* hcp copper: WC average volume per atom 11 Å³/atom; vs experiment: Cu (Fm-3m): volume 11.81 Å³/atom (diffraction)
* La2NiSn (Pnma, No. 62): HSE12 average volume per atom 28 Å³/atom
* Sm2Ni2In (Cmmm): MACE-MPA-0 (machine-learned potential) average volume per atom 22 Å³/atom
* C4I2F6Te (C2/c, No. 15): r2SCAN+D4 average volume per atom 21 Å³/atom
* MnAg2Ga (P4/mmm): GGA-PBEsol average volume per atom 15 Å³/atom
* C4H4O2 (P2_1, No. 4), at a pressure of 0.5 GPa: rVV10 average volume per atom 9 Å³/atom; vs experiment: C4H4O2 (P21) at ambient pressure: volume 10.67 Å³/atom (226 K, diffraction)
* CuInBr4 (I-4, No. 82): GGA-PBEsol (remark: doubtful: two programs disagree under PBEsol) average volume per atom 31 Å³/atom
* ordered GaTe0.5Se0.5 (P6_3mc, No. 186), -0.8% isotropic strain within the (0001) plane: r2SCAN+D3(BJ) average volume per atom 27 Å³/atom